First-principles data

* CdHgV4O8 (F-43m, No. 216): LDA (remark: not the ground state; doubtful) density of states within about 0.4 eV of the Fermi level 0.862 states/eV per atom, spin polarisation near the Fermi level 71.85 %
* InTeI (P2_1/c, No. 14): r2SCAN+D3(BJ) mean distance from the In site to its 4 nearest neighbours 2.895 Å
* K2InCoF6 (Fm-3m): PBE formation energy -2.25 eV/atom
* Mn2FeNi (P2/m), -1.6% biaxial strain in the (001) plane: MEAM (force field) volume 11.7 Å³/atom
* Fe3CoNi (R3m, No. 160), under 1.5 GPa pressure: MACE-MPA-0 (machine-learned potential) volume 11.6 Å³/atom
* Au3In5Sn3Sb (Amm2): r²SCAN density of states within about 0.4 eV of the Fermi level 0.387 states/eV per atom
* V2WMoTe8 (Pmm2, No. 25), +0.75% (010) biaxial strain: rev-vdW-DF2 volume 25.2 Å³/atom
* WMoO6 (P4mm, No. 99): PBEsol formation energy -2.10 eV/atom
* GaScAl2O6 (R3, No. 146), -0.75% (0001) biaxial strain: GLLB-SC calculated band gap 7.90 eV
* PbGeCSi (R3m, No. 160), under 16 GPa pressure: PBEsol change in volume -12.31 %
* MoSTe, 2D sheet: r²SCAN calculated smallest direct gap 0.333 eV
* TaVMoSi6 (P2, No. 3), -2.4% (001) biaxial strain: PBEsol density of states within about 0.2 eV of the Fermi level 0.351 states/eV per atom
* RbMnPbF7 (Cmcm): r²SCAN net magnetic moment 0.00 μB/atom
* Rh3Si2 (P-3m1, No. 164), +2% (0001) biaxial strain: r²SCAN density of states within about 0.2 eV of the Fermi level 0.226 states/eV per atom, energy relative to the unstrained cell 11.56 meV/atom, mean in-plane stress, positive in tension 6.661 GPa
* β-Li3PO4 (Pmn21), -0.75% biaxial strain in the (100) plane: PBE (remark: without LO-TO splitting) highest zone-center phonon frequency 1012 cm-1; vs measured: unstrained Li3PO4 (Pmn21): highest zone-centre phonon = 1093 cm⁻¹ (powder, infrared absorption)
* SrAlGeH (P3m1, No. 156): HSE06@PBE calculated band gap 1.22 eV